Crystal; Symmetry; System; Method; Remark; Result; measured
CrCo₃Te₄; P4̄3m; -; PBEsol+DMFT; -; "largest long-lived d-shell local moment in the paramagnetic state 1.436 μB; largest instantaneous d-electron local moment 2.514 μB; quasiparticle mass renormalization 2.053"; -
Fe₁₁Si; Cmmm; -; DFT (r2SCAN); -; formation energy -0.09 eV per atom; -
Mn₄CdGaC₂; P6̄m2; lattice parameters set to Mn₄ZnGaC₂ values; DFT-PBEsol; -; "N(E) within ~0.2 eV of EF 0.579 states/eV per atom; spin polarization near the Fermi level -22.70 %; maximum atom-resolved spin moment 1.946 μB"; -
LiAlSe₂; I4/mcm; -; hybrid DFT (HSE06); -; calculated Eg^dir 3.747 eV; LiAlSe2 (Pna21): band gap = 3.6 eV (powder, optical band gap)
Hg₆TeS₃Se₂; -; 2D slab, biaxially strained in plane by +2.4%; CHGNet 0.3.0 (machine-learned potential); -; "elastic strain energy 2.073 meV atom⁻¹; mean in-plane 2D stress (positive = tensile) 0.422 N/m"; -
W3ZrS6Te2; Imm2; -1% uniaxial strain along [001]; HSE06+D3(BJ); -; "N(E) within ~0.4 eV of EF 0.238 states/eV per atom; elastic strain energy 1.233 meV atom⁻¹; uniaxial stress σ (positive in tension) -2.082 GPa"; -
ScSiSe₃; P3̄1m; -; HSE06+D3; -; B0 24 GPa; -
ordered LaZn₀.₂₅Cd₀.₅Hg₀.₂₅Si; C2; under 4.5 GPa pressure; BLYP; -; N(E) within ~0.4 eV of EF 0.625 states/eV per atom; -
Sr₂MgSO₆; Fm3̄m; -; mBJ; -; calculated Eg^dir 3.954 eV; -
HfZr2STe5; Cm; -; rev-vdW-DF2; -; formation energy -1.01 eV per atom; -
Pt₂NiGe; Fmmm; -; MS1; doubtful: the average over energy may be far from the value at the Fermi level itself, and can even change the other way; N(E) within ~0.4 eV of EF 0.531 states/eV per atom; -
NiAs-type IrSn; -; -; WC; -; calculated bandgap energy 0.00 eV; -
AuInGeSe₂S₂; C2; -0.8% [100] uniaxial strain; hybrid DFT (HSE06); -; V/N 24.7 Å3/atom; -
InNbP₂O₈; C2/m; -; r2SCAN+rVV10; -; V/N 15.0 Å3/atom; -
UPt₂In; I4/mmm; +3% equibiaxial strain in (001), other strain components zero; hybrid DFT (HSE06); -; calculated bandgap energy 0.00 eV; -
ordered Cd₀.₅Hg₀.₅Se₀.₅Te₀.₅; R3m; -; DFT-PBEsol; without LO-TO splitting; highest-frequency Γ mode without LO–TO splitting 175 1/cm; -
CdMoIr₂; P4/mmm; -; DFT-PBEsol; -; "N(E) within ~0.2 eV of EF 0.548 states/eV per atom; average Fermi velocity 6.109 10⁵ m/s; Hill-averaged shear modulus GH 114.6 GPa; E_VRH 296.1 GPa; C11 457.0 GPa; C12 101.1 GPa"; -
alpha-CF4; C2/c; at 1 GPa; r2SCAN+D3(BJ); doubtful: two programs disagree under rVV10; reciprocal of the direction-averaged inverse hole effective mass 6.954 m₀; -
RuPt3Ni4Ge4; P3m1; -; DFT (r2SCAN); doubtful: it relaxed to a cell whose proportions differ from the given one's by over 8%; V/N 14.2 Å3/atom; -
Sr₂Fe₃O₅; Cmmm; -; DFT (r2SCAN); -; net magnetic moment μ 1.12 μB per atom; -
ordered Ga₁.₅Al₁.₅P₂N; P3m1; -; PET-OMAD-S (machine-learned potential); -; formation energy -0.45 eV per atom; -
Ir2Co7Ni; P3m1; at 10 GPa; DFT-PBEsol; -; net magnetic moment μ 1.17 μB per atom; -
Mn₂V₂O₇; C2/c; -; DFT (r2SCAN); -; formation energy -2.42 eV per atom; -
ordered PbS₀.₄Se₀.₄Te₀.₂; C2/m; -; PET-OMAD-S (machine-learned potential); -; V/N 28.3 Å3/atom; -
HgHO; C2/m; -; rev-vdW-DF2; -; softest optical mode frequency at q = 0 (negative if unstable) 25.91 1/cm; -
BeSiSb₂; Aem2; -; DFT (r2SCAN); -; CBM effective mass 0.25 m₀; -
TaVP₂O₁₀; P4mm; -; hybrid DFT (HSE06); -; "calculated Eg^dir 3.232 eV; median photon energy hν for optical transitions 9.578 eV"; -
CsCl-type TiRu; -; -; BEEF-vdW; -; B0 211 GPa; -
TaAgCu; P4/nmm; -; DFT-PBEsol; -; V/N 15.4 Å3/atom; -
Yb₂O₂S; P3̄m1; under 12 GPa pressure; hybrid DFT (HSE06); -; dilatation ΔV/V -7.108 %; -
Nb₂VS₂Se₄; P3m1; -; r2SCAN+D3(BJ); -; net magnetic moment μ 0.11 μB per atom; -
ZrTiSe3Te; Cm; -1% biaxial strain in the (100) plane; DFT (LDA); -; calculated bandgap energy 0.00 eV; -